crystal & symmetry & system & method & remark & result & measured \\
\hline
Cd3 Mg3 Se1 Te5 & P3m1, no. 156 & - & hybrid DFT (HSE06) & - & computed widest gap near the Fermi level 1.963 eV; computed gap between filled and empty levels 1.963 eV & - \\
rutile VO₂(001) surface & - & 7.1 Å thick film & DFT (PBE) & - & surface energy 1.22 J/m2 & - \\
CaGa2 & P63/mmc & (10-10) surface, 15.7 Å film & DFT-LDA & - & density of states within about 0.2 eV of the Fermi level 0.518 states/eV per atom & - \\
trigonal Te & P3221 & (0001) surface, 11.9 Å film & DFT (PBEsol) & - & mean distance to the nearest neighbour 3.049 Å; distance between the film's outermost nuclei 9.500 Å; shortest distance between two atoms 3.047 Å & - \\
Al9 Nb1 Ta2(100) surface & C2/m, no. 12 & 13.6 Å thick film & DFT-LDA & - & density of states within about 0.2 eV of the Fermi level 0.420 states/eV per atom & - \\
Al3PN2 & Cmc21 & (110) surface, 5.0 Å film & PBE0@PBE & - & ionization potential 6.84 eV & - \\
Cs2 O1(112̄0) surface & R3̄m, no. 166 & 8.5 Å thick film & HSE06@PBE & - & electron affinity 1.26 eV & Cs2 O1 (R-3m): electron affinity = 0.6 eV \\
C2 Hf1 Si1 & P3m1, no. 156 & - & PET-MAD-S 1.6+D3(BJ) (machine-learned potential) & - & lowest optical phonon at the zone centre (negative if imaginary) 46.16 cm⁻¹ & - \\
Al4 As2 In1 P3(010) surface & Cm, no. 8 & 8.0 Å thick film & PBE+D4 & - & computed band gap 1.37 eV & - \\
tetragonal WSi₂ & - & - & DFT (PBE) & - & volume 13.7 Å³/atom & volume = 13.48 Å³/atom (diffraction) \\
C2 Ge3 Sn3 & R3m, no. 160 & - & PET-MAD-S 1.6 (machine-learned potential) & doubtful: the cell and its end members may not have kept one structure & energy of mixing from Sn3C5 and Sn3Ge5 in the P-43m structure 215.7 meV/atom & - \\
Mo1 Nb1 W1(112̄0) surface & P3m1, no. 156 & 9.0 Å thick film & DFT (r2SCAN) & doubtful: it includes the strain energy of another functional's geometry & surface energy 2.91 J/m2 & - \\